DFT results

monoclinic ZrWSn2Se4S4 (No. 12), +0.75% (100) biaxial strain
functional: LDA
atomic volume: 23.8 Å^3/atom

cubic KTaO3
functional: GW (G0W0 from PBE)
calculated smallest direct gap: 4.057 eV
experimental value: smallest direct gap = 4.15 eV (295 K, spectroscopic ellipsometry)